Calculations on rhombohedral perovskite Cl3CsGe with DD-RSH-CAM with spin-orbit coupling yield a calculated band-gap energy of 3.16 eV.

With DD-r2SCANH with spin-orbit coupling, we obtain for LiSrN (P42/mmc) a calculated band-gap energy of 1.59 eV.

Calculations on As3RbZn4 (#187) with HSE06 with spin-orbit coupling yield a calculated band-gap energy of 0.22 eV. Measurements on As3RbZn4 (P4/mmm) find a band gap of 0.58 eV (polycrystal, Arrhenius fit of intrinsic resistivity above 595 K).

With DFT (r2SCAN), we obtain for NiMn2TaO6 (P1) a calculated band-gap energy of 0.61 eV.

Calculations on Br2K4S (#166) with r2SCAN+rVV10 yield a calculated band-gap energy of 2.46 eV.

With HSEsol, we obtain for HgIn2Te4 (I-42m) a calculated band-gap energy of 1.17 eV. In experiments on HgIn2Te4 (I-42m), the band gap is 0.9 eV (defect stannite, single crystal, 300 K, direct, E perpendicular to c, electroreflectance).

With hybrid DFT (HSE06), we obtain for SrHgSiTe4 (C2) a calculated band-gap energy of 0.87 eV.

Calculations on BiLaO2Te (#107) with hybrid DFT (HSE06) yield a calculated band-gap energy of 1.47 eV.

Calculations on orthorhombic GaLiSe2 with DFT (PBE) yield a calculated band-gap energy of 2.07 eV. In experiments on it, the band gap is 3.34 eV (single crystal, 298 K).

Calculations on cubic perovskite CsF3Sr with r2SCAN0 yield a calculated band-gap energy of 9.67 eV.

Calculations on MgCuAs (P-3) with DFT (r2SCAN) yield a calculated band-gap energy of 0.00 eV.

With GW (G₀W₀@r2SCAN), we obtain for B2MgO4 (#82) (start: r²SCAN) a calculated band-gap energy of 10.12 eV.